| compound | space group | case | lab value | theory | remark | result |
|---|---|---|---|---|---|---|
| NbC | F-43m, cubic | - | NbC (Fm-3m): bulk modulus 300 GPa (room-temperature experiment of Brown et al. 1966) | DFT-PBEsol | - | bulk modulus B 219 GPa |
| Ti2MoGe6 | C222, orthorhombic | - | - | DFT-r2SCAN | - | bulk modulus B 141 GPa |
| CaMgO2 | Pmmn, orthorhombic | - | - | optB88-vdW | - | hole effective mass mh* harmonically averaged over directions 0.917 m0 |
| LaLi5 | F-43m, cubic | - | - | BEEF-vdW | - | ΔHf 0.07 eV per atom |
| AuBiF6 | Fm-3m, cubic | - | - | DFT-r2SCAN | - | ΔHf -1.72 eV per atom |
| ordered In0.25Al0.75N | Pm, monoclinic | +3% biaxial strain in the (001) plane, other dimensions held | - | DFT-PBEsol | - | static relative permittivity 10.4 |
| ordered CdSe0.2Te0.8 | I-4, tetragonal | - | - | PBEsol+D3 | - | electron band mass 0.06 m0 |
| NbNiPt | Pma2 | - | - | SOGGA | - | calculated E_gap 0.00 eV |
| Ba2DyBiO6 | Fm-3m, cubic | at 8 GPa | - | DFT-PBEsol | - | magnetic moment per atom 0.50 Bohr magnetons per atom |
| BaLa2Ir | R-3m, rhombohedral | +0.5% biaxial strain in the (0001) plane | - | DFT-r2SCAN | doubtful | Fermi-surface average of vF 3.092 10⁵ m/s |
| Co2SeS | P-3m1 | - | - | DFT-r2SCAN | - | density ρ 7.106 g cm⁻³; nearest-neighbor distance averaged over all atoms 2.368 angstrom; cell parameter a 3.409 angstrom; c 21.26 angstrom; mean distance between the cobalt site and the 6 closest atoms 2.375 angstrom |
| MoInOF2 | P4/mmm, tetragonal | - | - | SevenNet-l3i5 (machine-learned potential) | - | volume 16.3 A^3/atom |
| GeSi3C3Sn | P3m1, trigonal | -3% uniaxial strain along [0001] | - | M06-SX | - | DOS within ~0.4 eV of EF 0.068 states/eV per atom |
| Ti8GaC4 | I4/m, tetragonal | - | - | DFT-r2SCAN | - | volume 13.4 A^3/atom |
| Sr2CdZnO2Te2 | P3m1, trigonal | - | - | DFT-r2SCAN | - | ΘD (elastic) 242.7 K |
| C22H18B2 | P21/c | at 8 GPa | - | vdW-DF2 | - | electron band mass 1.32 m0 |